| Formula | Space group | System | Method | Remark | Result | experiment |
|---|---|---|---|---|---|---|
| AgI | Fm-3m | (110) surface, 10.6 Å film | DFT (LDA) | - | conduction band minimum below the vacuum level 4.62 eV | - |
| TlLi<sub>3</sub>Te<sub>3</sub> | Pm-3m | Sn on the Tl site (Sn<sub>Tl</sub>), 1 in every 8 substituted | optB88-vdW | doubtful: it includes the strain energy of another functional's geometry | substitution energy E<sub>sub</sub> -0.62 eV | - |
| CrTe | - | film with its surfaces parallel to the (10-10) planes, t ≈ 10 Å, outermost Te atoms replaced with Se | DFT (PBEsol) | - | magnetic moment per atom 1.89 μ_B/atom | - |
| gray antimony (Sb) | - | (11-20) surface plane, 8.8-Å-thick slab | DFT (PBE) | - | γ<sub>surf</sub> 0.32 J/m² | - |
| K2PtCl6-type WRb<sub>2</sub>Cl<sub>6</sub> | - | - | MS2 | - | mean density of states in a window of roughly ±0.4 eV centred on E<sub>F</sub> 0.842 states/eV per atom | - |
| SnCuAg<sub>2</sub> | P2<sub>1</sub>/m | - | DFT (PBEsol) | - | mean density of states in a window of roughly ±0.2 eV centred on E<sub>F</sub> 0.248 states/eV per atom | - |
| WC-type TaN | - | - | AM05 | - | atomic volume 10.6 Å³/atom | volume 10.78 Å³/atom (diffraction) |
| ordered WS<sub>1.5</sub>Se<sub>0.5</sub> | Cm | freestanding sheet, 1 monolayer | PBE+D3(BJ) | - | calculated smallest valence-to-conduction band gap at the same k-point 1.860 eV | - |
| B1 LaS | - | (001) surface plane, 11.6-Å-thick slab | DFT (PBEsol) | - | mean density of states in a window of roughly ±0.2 eV centred on E<sub>F</sub> 0.548 states/eV per atom | - |
| CuLiClBr | P3m1 | (11-20) surface plane, 11.6-Å-thick slab | DFT (PBEsol) | - | conduction band minimum below the vacuum level 3.13 eV | - |
| HfZr2TiSi3Ge | Pm | - | DFT (r2SCAN) | - | ρ 6.873 g/cm³; avg. NN distance r<sub>NN</sub> 2.586 Å; a 5.246 Å; lattice parameter b 3.775 Å; lattice parameter c 6.903 Å; β angle of the conventional unit cell 90.45 degrees | - |
| ordered Al<sub>1.5</sub>Ga<sub>0.5</sub>P<sub>0.5</sub>Sb<sub>0.5</sub>Bi | Cm | - | PBEsol+D3 | - | directional harmonic mean hole mass ⟨1/m<sub>h</sub>*⟩⁻¹ 0.070 m₀ | - |